DFT results

HSE run on ordered Mg0.5Cd0.5Te in R3m finished: computed band gap = 2.05 eV
GGA-PBEsol run on Cd3SSe2 in Imm2, (100)-oriented surface, 4.3 Å slab finished: computed band gap = 2.15 eV
HSEsol run on ordered Sc0.6In0.4N in Immm finished: computed band gap = 2.22 eV
GGA-PBEsol run on elemental bismuth (Bi), (0001) film, thickness of about 8 Å, with substitution of the outermost Bi by Sb finished: computed band gap = 0.00 eV
GFN1-xTB (tight binding) run on ordered CuBr0.75Cl0.25 in P-43m finished: computed band gap = 2.05 eV
HSE03 run on ordered PbS0.75Se0.25 in R-3m, (11-20)-oriented surface, 8.4 Å slab finished: computed band gap = 1.65 eV
DFT-LDA run on Ca2Y2CAs2 in P-6m2, (11-20) surface, 6.2 Å film finished: computed band gap = 0.00 eV
HSE run on natroxalate (CNaO2), (001)-oriented surface, 20.8 Å slab finished: computed band gap = 0.00 eV
HSE run on InI in Cmcm, (001) surface, 11.7 Å film finished: computed band gap = 1.98 eV
r²SCAN run on ordered Ga0.5Al0.5N, (11-20) film, thickness of about 8 Å, with substitution of the outermost Ga by In finished: computed band gap = 1.72 eV
HSE06@PBE run on SnSSe in P21/m, sheet, 1 layer finished: computed band gap = 1.69 eV [experimental value: SnSSe (alloy, P-3m1): band gap 1.59 eV (nanostructure, diffuse reflectance)]
r²SCAN run on In3AlTe4 in Cmcm finished: computed band gap = 0.51 eV
GGA-PBEsol run on AuGaAl, (110) film, about 11 Å thick, with Mg for the outermost Al finished: computed band gap = 0.00 eV
GGA-PBEsol run on GaAl4As4Sb in R3m, (11-20) surface, 6.1 Å film (remark: doubtful: the gap is so narrow that the bands may be crossed or inverted) finished: computed band gap = 0.09 eV
GGA-PBEsol run on WFeCo2P2 in Pmn21 finished: computed band gap = 0.00 eV
r²SCAN run on B2 TiRu in Pm-3m, (110) surface, 6.5 Å film finished: computed band gap = 0.00 eV [experimental value: bulk TiRu (B2, Pm-3m): band gap 0 eV (a metal, no gap)]
GGA-PBEsol run on Mo2Si8TaW in Cmm2, (010)-oriented surface, 11.8 Å slab finished: computed band gap = 0.00 eV
GGA-PBEsol run on orthorhombic MnP in Pnma, (001) surface, 8.8 Å film finished: computed band gap = 0.00 eV [experimental value: bulk MnP (Pnma): band gap 0 eV (a metal, no gap)]
r²SCAN+D3(BJ) run on GaNaS2 in I-42d finished: computed band gap = 3.19 eV
GGA-PBEsol run on 4H-carborundum, (10-10)-oriented surface, H-terminated 10.7 Å slab finished: computed band gap = 2.45 eV [experimental value: bulk SiC (4H, P63mc): band gap 3.26 eV (300 K)]
GGA-PBEsol run on MgCd2SeTe2 in P3m1, (11-20) surface, 6.7 Å film finished: computed band gap = 1.80 eV
WC run on ordered TiSi0.5Ge0.5 in C2/m, (100)-oriented surface, 11.1 Å slab finished: computed band gap = 0.00 eV
WC run on LiNbO3-type lithium metatantalate finished: computed band gap = 3.65 eV [experimental value: band gap 4.7 eV]
GGA-PBEsol run on ordered Sn0.5Ge0.5O2, (001) film, ~8 Å thick ({101} of the parent tetragonal lattice), outermost O replaced by Se (remark: doubtful: the gap is so narrow that the bands may be crossed or inverted) finished: computed band gap = 0.04 eV